Calculated properties

As2BaNiTi (space group No. 119), (100) slab, 12.0 Å thick
functional: DFT-PBEsol
computed band gap: 0.0 eV

PtS7Sn2TeV (space group No. 8)
functional: hybrid DFT (HSE06)
computed band gap: 0.0 eV

AlLa6Te2 (space group No. 189), (10-10) slab, 22.4 Å thick
functional: r2SCAN+D3(BJ)-ATM
computed band gap: 0.0 eV

sigma-nickel diphosphate, (010) slab, 9.8 Å thick
functional: hybrid DFT (HSE06)
remark: not the ground state
computed band gap: 4.4 eV

alpha-vanadia (space group No. 59), (100) slab, 7.1 Å thick
functional: r2SCAN+D3(BJ)
computed band gap: 2.2 eV
experimental value: bulk V2O5 (orthorhombic layered (Pmmn)): optical gap 2.38 eV (optical reflectance)

Ag2AuS2 (space group No. 139), (101) slab, 3.6 Å thick
functional: hybrid DFT (HSE06)
computed band gap: 0.0 eV

Pb5S6Sn (space group No. 10), (110) slab, 10.8 Å thick
functional: DFT (r2SCAN)
computed band gap: 0.8 eV

CSb2Sc2Y2 (space group No. 139), (100) slab, 8.9 Å thick
functional: hybrid DFT (HSE06)
computed band gap: 0.0 eV

Bi2Rh (space group No. 2), (110) slab, 9.7 Å thick
functional: r2SCAN+SOC
remark: doubtful: so small a gap may close between the k-points
computed band gap: 0.1 eV
experimental value: bulk Bi2Rh (phase not stated): band gap 0 eV (a metal, no gap)

MoN4Nb2Zr (space group No. 156), (11-20) slab, 4.5 Å thick
functional: hybrid DFT (HSE06)
computed band gap: 0.0 eV

BiOsSe (space group No. 14), (001) slab, 12.0 Å thick
functional: hybrid DFT (HSE06)
computed band gap: 0.0 eV

HgS3Te2Zn4 (space group No. 160), (11-20) slab, 6.1 Å thick
functional: hybrid DFT (HSE06)
computed band gap: 2.6 eV

double perovskite barium holmium niobate, (110) slab, 8.9 Å thick
functional: hybrid DFT (HSE06)
computed band gap: 3.0 eV

F4Fr2Mg (space group No. 139), (100) slab, 4.2 Å thick
functional: HISS
computed band gap: 7.5 eV

Mn5MoV4 (space group No. 123), (110) slab, 6.0 Å thick
functional: DFT (r2SCAN)
remark: doubtful
computed band gap: 0.0 eV

AgLa5Zn4 (space group No. 123), (110) slab, 10.5 Å thick
functional: DFT (r2SCAN)
computed band gap: 0.0 eV

AgGePt2 (space group No. 12)
functional: MGGAC
computed band gap: 0.0 eV

In6Sn7 (space group No. 166), (10-11) slab, 10.9 Å thick
functional: DFT-PBEsol
computed band gap: 0.0 eV

Ru2CoCuAl4, (110) film, about 8 Å thick
functional: hybrid DFT (HSE06)
computed band gap: 0.0 eV

V4In2CN (space group P-3m1)
functional: hybrid DFT (HSE06)
computed band gap: 0.0 eV

Cd2Cs3RbSn2Te8 (space group No. 16)
functional: LC-ωPBE
computed band gap: 6.1 eV

Ti2TaGe2 (space group P4/mbm), (100) surface, 13.5 Å film
functional: HSE03+SOC
computed band gap: 0.0 eV

BaS3Sn (space group No. 62), (010) slab, 3.9 Å thick
functional: DFT (r2SCAN)
computed band gap: 3.0 eV

GeHfTi (space group No. 189)
functional: hybrid DFT (HSE06)
computed band gap: 0.0 eV

AuCaZn3 (space group No. 107), (100) slab, 4.1 Å thick
functional: HSE03
computed band gap: 0.0 eV

Cu6La2Sr, slab model of the (10-10) surface, t_film ≈ 13 Å, surface ∥ parent {11-20}_hex, Ni replacing the outermost Cu
functional: hybrid DFT (HSE06)
computed band gap: 0.0 eV

AgAlCu2 (space group No. 59)
functional: HSEsol
computed band gap: 0.0 eV

Al2MnNi (space group No. 123)
functional: hybrid DFT (HSE06)
computed band gap: 0.0 eV

Cr2Mn (space group No. 164), (10-10) slab, 10.2 Å thick
functional: BLYP
computed band gap: 0.0 eV

Cl2O4Sr (space group No. 68)
functional: HSEsol
computed band gap: 4.2 eV

ZrO2 (zirconium oxide) (space group No. 12), (010) slab, 11.8 Å thick
functional: HISS+SOC
computed band gap: 6.2 eV
experimental value: bulk ZrO2 (phase not stated): band gap 5.8 eV (indirect)

Rh3Al4 (space group R-3m), (10-11) surface, 10.7 Å film
functional: hybrid DFT (HSE06)
computed band gap: 0.0 eV